First-principles data

- SrAgSi3 in I4mm, #107: PET-MAD-S 1.6 (machine-learned potential) volume 20 Å³/atom
- AgAu3O2 in R-3m, #166, +0.75% biaxial strain in the (0001) plane: TPSS volume 18 Å³/atom
- HfZr2SnO8 in Amm2, #38: PET-OMat-S (machine-learned potential) volume 12 Å³/atom
- HfSSe in P-3m1, #164, at 8 GPa: rev-vdW-DF2 volume 20 Å³/atom
- GeOS in P4/nmm: PBE+D3(BJ) volume 14 Å³/atom
- Sb2Te3 in R-3m, #166: PET-MAD-S 1.6+D3(BJ) (machine-learned potential) volume 33 Å³/atom [measured: volume = 31.24 Å³/atom (diffraction)]
- BiGaO3 in P6_3/mmc, #194, at 3 GPa: PBEsol volume 13 Å³/atom
- MgZnO2 in Pmn2_1, #31: r2SCAN volume 12 Å³/atom
- Cu2MgHfSe4 in P-3m1: MACE-MPA-0 (machine-learned potential) volume 25 Å³/atom
- PbHgSSe in R3m, #160, at 4 GPa: PBEsol volume 23 Å³/atom
- LiIrAl2 in Fm-3m: PBEsol volume 13 Å³/atom [measured: volume = 13.54 Å³/atom (diffraction)]
- B1 AlN: PBEsol+D3 volume 8 Å³/atom [measured: AlN (P63mc): volume = 10.43 Å³/atom (diffraction)]